Task: estimate the MACE-MPA-0 (machine-learned potential) result for HgSe₂ (mercury selenide) in Pa-3 (at the lattice parameters of HgS₂) (remark: without LO-TO splitting).
Answer: highest Γ-point phonon frequency 258 1/cm

Task: estimate the PET-OMat-S (machine-learned potential) result for ordered Ba₀.₅Sr₀.₅WO₃ in Fm-3m (remark: without LO-TO splitting).
Answer: highest Γ-point phonon frequency 606 1/cm

Q: What does PET-OMat-S (machine-learned potential) give for β-LiAg in Pm-3m (remark: without LO-TO splitting)?
A: The highest Γ-point phonon frequency is 307 1/cm.

Task: estimate the PET-OMat-S (machine-learned potential) result for Al4 As2 N1 Sb1 in Pm (remark: without LO-TO splitting).
Answer: highest Γ-point phonon frequency 597 1/cm

Task: estimate the SevenNet-0 (machine-learned potential) result for BaLaMn2Sb4 in I4mm (remark: without LO-TO splitting).
Answer: highest Γ-point phonon frequency 155 1/cm

Q: What does GGA-PBEsol give for a sheet of MoS2 (+1.6% biaxial strain in its plane) (remark: without LO-TO splitting)?
A: The highest Γ-point phonon frequency is 465 1/cm.

Task: estimate the GGA-PBEsol result for germanium carbide in P3m1 (remark: without LO-TO splitting).
Answer: highest Γ-point phonon frequency 775 1/cm

Q: What does MACE-MPA-0 (machine-learned potential) give for dicesium tin hexaiodide double perovskite (remark: without LO-TO splitting)?
A: The highest Γ-point phonon frequency is 148 1/cm.

Task: estimate the GGA-PBE result for Y₂PtZn intermetallic in P4/mmm (+1% (001) biaxial strain) (remark: without LO-TO splitting).
Answer: highest Γ-point phonon frequency 182 1/cm

Task: estimate the PET-OMAD-S (machine-learned potential) result for ordered In₀.₅Al₀.₅As₀.₅Sb₀.₅ in R3m (-0.5% uniaxial deformation along [0001]) (remark: without LO-TO splitting).
Answer: highest Γ-point phonon frequency 342 1/cm

Q: What does SevenNet-l3i5 (machine-learned potential) give for InAlO3 in C2/m (remark: without LO-TO splitting)?
A: The highest Γ-point phonon frequency is 766 1/cm.

Q: What does PBEsol+D3(BJ) give for antifluorite Li2Te in Fm-3m (+2.25% uniaxial strain along [001], other dimensions held) (remark: without LO-TO splitting)?
A: The highest Γ-point phonon frequency is 352 1/cm.

Q: What does PET-OMat-S (machine-learned potential) give for Au₃Sn intermetallic in Pm-3m (remark: without LO-TO splitting)?
A: The highest Γ-point phonon frequency is 105 1/cm.

Q: What does PET-OMat-S (machine-learned potential) give for CrMn3O6 in R3 (remark: without LO-TO splitting)?
A: The highest Γ-point phonon frequency is 544 1/cm.

Q: What does GFN1-xTB (tight binding) give for ZrWS₂ (zirconium tungsten sulfide) in Pmm2 (remark: doubtful: it relaxed to a cell whose proportions differ from the given one's by over 8%; without LO-TO splitting)?
A: The highest Γ-point phonon frequency is 259 1/cm.

Task: estimate the GGA-PBEsol result for hcp rhenium in P6₃/mmc (remark: without LO-TO splitting).
Answer: highest Γ-point phonon frequency 116 1/cm

Task: estimate the PBE+D3(BJ) result for zirconium chloride in P2/c (under uniaxial strain of -3% in the [100] direction, other dimensions fixed) (remark: without LO-TO splitting).
Answer: highest Γ-point phonon frequency 400 1/cm

Task: estimate the PET-OMat-S (machine-learned potential) result for Fe2CoMn in Cmcm (remark: without LO-TO splitting).
Answer: highest Γ-point phonon frequency 304 1/cm

Q: What does PET-OMat-S (machine-learned potential) give for Al2 As3 In4 Sb3 in Cm (remark: without LO-TO splitting)?
A: The highest Γ-point phonon frequency is 311 1/cm.

Task: estimate the rVV10 result for Ge1 Sc4 Te7 in P-3m1 (remark: without LO-TO splitting).
Answer: highest Γ-point phonon frequency 236 1/cm

Task: estimate the SevenNet-0 (machine-learned potential) result for Cl1 Cs1 K1 N1 O8 in I-4m2 (remark: without LO-TO splitting).
Answer: highest Γ-point phonon frequency 988 1/cm

Task: estimate the r²SCAN result for a 2D sheet of PtTe (platinum telluride) (remark: without LO-TO splitting).
Answer: highest Γ-point phonon frequency 170 1/cm

Q: What does GGA-PBE give for ordered Ga₀.₇₅Al₀.₂₅P₀.₅As₀.₅ in Cm (-0.75% uniaxial deformation along [001]) (remark: without LO-TO splitting)?
A: The highest Γ-point phonon frequency is 415 1/cm.

Task: estimate the GGA-PBEsol result for cubic perovskite yttrium monoaluminate (remark: without LO-TO splitting).
Answer: highest Γ-point phonon frequency 796 1/cm

Task: estimate the SevenNet-0 (machine-learned potential) result for NiZnInAs (nickel zinc indium arsenide) in P3m1 (remark: without LO-TO splitting).
Answer: highest Γ-point phonon frequency 257 1/cm

Q: What does CHGNet 0.3.0 (machine-learned potential) give for Sn4Se3S in Pm-3m (remark: without LO-TO splitting)?
A: The highest Γ-point phonon frequency is 62 1/cm.

Task: estimate the PET-MAD-S 1.6 (machine-learned potential) result for LiAg₂Pb intermetallic in Fm-3m (at the lattice parameters of LiAg₂Sn) (remark: without LO-TO splitting).
Answer: highest Γ-point phonon frequency 263 1/cm

Q: What does optB88-vdW give for ordered In₀.₅Ga₀.₅Se in P6₃mc (remark: without LO-TO splitting)?
A: The highest Γ-point phonon frequency is 246 1/cm.

Task: estimate the PET-MAD-S 1.6 (machine-learned potential) result for Pb4SSe3 in Pmmm (remark: without LO-TO splitting).
Answer: highest Γ-point phonon frequency 174 1/cm

Q: What does GGA-PBEsol give for SiGe in Pmma (+3% biaxial strain in the (010) plane) (remark: without LO-TO splitting)?
A: The highest Γ-point phonon frequency is 439 1/cm.
Experimentally, Si0.5Ge0.5 (diamond-type random alloy, Fd-3m) has a highest zone-centre phonon of 490 cm⁻¹ (film, 300 K, Raman scattering).

Task: estimate the PET-OMAD-S (machine-learned potential) result for Bi2 Ge1 Se1 Te3 in Imm2 (remark: without LO-TO splitting).
Answer: highest Γ-point phonon frequency 202 1/cm

Task: estimate the PET-MAD-S 1.6 (machine-learned potential) result for Ge8 Si5 Zr3 in Pmm2 (remark: without LO-TO splitting).
Answer: highest Γ-point phonon frequency 383 1/cm